First-principles data

We ran r²SCAN on the molybdenum iron boride MoFeB in Pnma and found that its incompressibility is 259 GPa.

We ran PBE on DyCoB2 in Pnma and found that its incompressibility is 165 GPa.

When Ti3RhB4 in Pmmm is calculated with PBE, the incompressibility is 232 GPa.

When β-YAl3 in R-3m is calculated with r²SCAN, the incompressibility is 77 GPa.

We ran r²SCAN on ReCoIr₄ intermetallic in Amm2 and found that its incompressibility is 347 GPa.

We ran r2SCAN+rVV10 on Pb₂OF₂ in P4₂/nmc and found that its incompressibility is 39 GPa.

When dinickel boride (Ni₂B) in I4/mcm is calculated with r²SCAN, the incompressibility is 277 GPa. In the lab, it shows a bulk modulus of 236.8 GPa (powder, high-pressure X-ray diffraction).

We ran r²SCAN on NiGeSe in Pca2₁ and found that its incompressibility is 113 GPa.